Calculated properties

MACE-MPA-0 (machine-learned potential) run on Mg2CuO3 (Immm), +0.8% uniaxial deformation along [010] finished: V/N = 9.7 Å³ per atom
GGA-PBEsol run on InGaAsSb (Pmm2) (remark: without LO-TO splitting) finished: maximum zone-center phonon frequency (no LO-TO splitting) = 223 cm-1
MACE-MPA-0 (machine-learned potential) run on TiNbRuAl (F-43m) finished: V/N = 16.1 Å³ per atom
LDA run on Li2GeTeO6 (R3), biaxial ε∥ = -1.5%, (11-20) plane finished: calculated electronic band gap = 1.84 eV [experimental value: unstrained Li2GeTeO6 (R3): band gap 4.65 eV (powder, diffuse reflectance)]
vdW-DF-cx run on NbRuO4 (P2_1/c), at 4 gigapascals (remark: doubtful) finished: electronic density of states near the Fermi level (within about 0.4 eV) = 0.606 states/eV per atom, spin polarisation near the Fermi level = -2.98 %
PET-OMat-S (machine-learned potential) run on ordered In0.5Sc0.5N (R3m) (remark: without LO-TO splitting) finished: maximum zone-center phonon frequency (no LO-TO splitting) = 565 cm-1
SevenNet-l3i5+D3(BJ) (machine-learned potential) run on InN, biaxial ε∥ = -0.5%, (11-20) plane finished: energy difference ΔE with respect to the unstrained lattice = 0.504 meV/atom, average in-plane stress (tensile positive) = -1.020 GPa
r2SCAN+D3(BJ)-ATM run on Ga2Al2PAs3 (P-4m2), biaxial ε∥ = -0.5%, (001) plane finished: hole effective mass (harmonic mean over directions) = 0.232 m₀
GW (G₀W₀@PBE) run on MgTe (P6_3/mmc) finished: calculated electronic band gap = 1.62 eV [experimental value: MgTe (phase not stated): band gap 3.5 eV (approximate value)]
HSE run on La2ScFeO6 (P4/mmm), at 5 gigapascals (remark: doubtful) finished: max. atomic spin moment ms = 1.833 μ_B
r²SCAN run on ordered ZnS0.5Se0.5 (P-6m2), at 4 gigapascals finished: calculated electronic band gap = 0.23 eV
MACE-MPA-0 (machine-learned potential) run on ScYN2 (P4/mmm) finished: V/N = 13.3 Å³ per atom